Computed values

Compound	Symmetry	System	Functional	Remark	Result	expt.
Ga2 La1 Sb1	P4/mmm	-	HSE12s	doubtful	mean magnitude of the group velocity on the Fermi surface 6.334 10⁵ m/s	-
Ga1 S1 Se1 Tl1	P6_3mc	-	PET-MAD-S 1.6+D3(BJ) (machine-learned potential)	-	elastic tensor component C44 11.00 GPa; ν (Hill average) 0.264	-
Mg2AlGa3O8	R-3m	-	HISS	-	computed band gap E_g 6.44 eV	-
Au2CdSnTe4	I-42m	-	HSE06	-	computed band gap E_g 0.00 eV	-
Ag1 Cd2 Fe1	P4/mmm	(001)-plane biaxial strain: +1%	MACE-MPA-0 (machine-learned potential)	without LO-TO splitting	ω_max(Γ) 180 cm^-1	-
Cs1 I3 K2	P-3m1	-	PET-OMat-S (machine-learned potential)	-	atomic volume 50.8 Å^3/atom	-
Ca1 Co2 Si2	I4/mmm	same cell size and shape as CaAg2Si2	PBEsol+SOC	-	N(E) within ~0.2 eV of E_F 0.632 states/eV per atom; largest single-site spin moment (m_max) 0.605 μ_B; maximum absolute m_orb over all atomic sites 0.027 μ_B	-
Cd2 S2 Te3 Zn3	R3m	under 1 GPa pressure	r2SCAN	-	atomic volume 26.8 Å^3/atom	-
Na2ZrO3	C2/c	-	PBEsol	-	computed direct band gap 3.752 eV	-
Au1 C4 Cu1 Rb2	Pmmm	-	evGW@r²SCAN	-	computed direct band gap 3.858 eV	-
C1 Si1	Amm2	-	HSE06	-	atomic volume 10.9 Å^3/atom	C1 Si1 (R3m): volume = 10.33 Å³/atom (diffraction)
Ag1 Ba4 Ge4 Zn3	I-42m	-	PBEsol	-	elastic tensor component C33 43.91 GPa; elastic tensor component C44 17.66 GPa; ν (Hill average) 0.243; longitudinal acoustic velocity (polycrystalline average) 3.134 km/s; transverse elastic wave velocity in the polycrystal 1.826 km/s; Debye temperature (elastic) 204.4 K	-